Compound  Symmetry  System  Functional  Calculated E_gap [eV]  measured
Fr₂PoCl₄Br₂  I4/mmm  -  hybrid DFT (HSE06)  3.9  -
Rh₄InAl₃  P4/mmm  -  PBEsol+DMFT  0.0  -
(100) Na₂CdTiO₄ surface  I4̄  t_film = 5.1 Å  hybrid DFT (HSE06)  3.7  -
magnesium telluride  P4₂/mnm  -  DFT (r2SCAN)  3.1  MgTe (F-43m): band gap 3.6 eV
ScHfZrZn₃  I4/mmm  -  hybrid DFT (HSE06)  0.0  -
PbSnO3  C2/m  -  MVS  2.4  PbSnO3 (Fd-3m): band gap 2.8 eV (powder, UV-vis diffuse reflectance)
BaPd2Ge  R-3m  (11-20) surface, 6.5 Å film  rMS-RPBEl  0.0  -
(101̄0) MgZn₂O₃ surface  P3̄m1  t_film = 5.2 Å  hybrid DFT (HSE06)  1.4  MgZn2O3 (alloy, P63mc): band gap 3.99 eV (film, optical transmission)
(010) CuCdGaS₃ surface  Cm  t_film = 7.7 Å  WC  1.3  -
(001) PtNi₂ surface  I4₁/amd  t_film = 5.5 Å  hybrid DFT (HSE06)  0.0  -
Cs₂AgPbBr₅Cl  I4mm  -  hybrid DFT (HSE06)  0.0  -
Ti₆C₃S₂  C2/m  -  hybrid DFT (HSE06)  0.0  -
YPtAl  Pnma  -  DFT (r2SCAN)  0.0  -
(001) barium tungstate surface  P2₁/m  t_film = 14.6 Å  hybrid DFT (HSE06)  4.1  -
Y5PdIn4  P4/mmm  (101) surface, 10.3 Å film  HSEsol  0.0  -
(110) WMn₂Si surface  Fm3̄m  t_film = 4.1 Å  PBEsol+DMFT  0.0  -
(010) NbPdSi surface  Pnma  t_film = 9.4 Å  rMS-RPBEl  0.0  -
(100) SrZnRhSn₂ surface  P4/nmm  t_film = 6.9 Å  DFT-PBEsol  0.0  -
(100) Li₂MgTiO₄ surface  I4̄m2  t_film = 4.0 Å  HSEsol  5.4  -
FeCoNi₄  Pmm2  -  hybrid DFT (HSE06)  0.0  -
BaSr₃Ni₂O₈  Amm2  -  DFT (r2SCAN)  0.0  -
(101̄0) CdSn₃Se₄ surface  R3̄m  t_film = 6.0 Å  HISS  0.3  -
Mg5ZnO6  P-4m2  (110) surface, 11.9 Å film  DFT-PBEsol  1.9  -
(110) strontium tungstate surface  Cmc2₁  t_film = 11.2 Å  hybrid DFT (HSE06)  4.7  -